Simulation summary

tetragonal Cu₂Sr₃BaO₄Se₂ in I4mm, No. 107 by r²SCAN -> E_form -2.1 eV/atom
cubic lithium antimonide in Pm3̄n, No. 223 by MACE-MPA-0 (machine-learned potential) -> mean atomic volume 18 Å³/atom [observed: Li3Sb (Fm-3m): volume = 17.64 Å³/atom (diffraction)]
monoclinic Al₄GaInPd₄ in C2/m, No. 12, at 9 gigapascals by MS-PBEl -> calculated electronic band gap 0.0 eV
cubic Al₃Ru₄Ge in Im3̄m, No. 229 by PET-OMAD-S (machine-learned potential) -> mean atomic volume 13 Å³/atom
tetragonal Au₂Pt₄CdMg₅ in I4/mmm, No. 139, at 15 gigapascals by PBEsol -> lowest Γ-point phonon frequency excluding acoustic modes (imaginary reported as negative) 76.70 cm⁻¹
tetragonal strontium orthosilicate in I4/mmm, No. 139 by r²SCAN+D3(BJ) -> hole conductivity effective mass (directional harmonic mean) 1.112 mₑ
rhombohedral Mn₄SSeTe₂ in R3m, No. 160 by r²SCAN -> mean atomic volume 28 Å³/atom
orthorhombic germanium disulfide in Fdd2, No. 43, sheared by +3% between the [001] and [010] axes by PET-OMAD-S (machine-learned potential) -> ΔE vs. the undeformed cell 0.472 meV per atom, τ 0.177 GPa
triclinic AlSeCl₇ in P1, No. 1 by MACE-MPA-0+D3(BJ) (machine-learned potential) -> mean atomic volume 28 Å³/atom [observed: volume = 28.02 Å³/atom (diffraction)]
tetragonal SnTiZr₂ in P4/mmm, No. 123 by PBEsol -> lowest Γ-point phonon frequency excluding acoustic modes (imaginary reported as negative) 133.5 cm⁻¹
rhombohedral NbCoO₃ in R3̄, No. 148 by r²SCAN -> total magnetic moment per atom 0.0 μB/atom
orthorhombic Ga₂AlP₂Bi in Imm2, No. 44 by MACE-MPA-0 (machine-learned potential) -> bulk modulus B 64 GPa
rhombohedral AlZn₃Mg₂ in R3̄m, No. 166, (0001)-plane biaxial strain: -0.8% by HSE06 -> mean atomic volume 17 Å³/atom
hexagonal Sc₂PBi in P6₃/mmc, No. 194, at 1.5 gigapascals by HISS -> density of states within about 0.2 eV of the Fermi energy 0.191 states/eV per atom
orthorhombic CuIrHf in Cmcm, No. 63, (010)-plane biaxial strain: +1.6% by AM05 -> mean atomic volume 16 Å³/atom
tetragonal NOBrF₄ in I4cm, No. 108, at 3 gigapascals by HSE06+D3 -> calculated electronic band gap 3.3 eV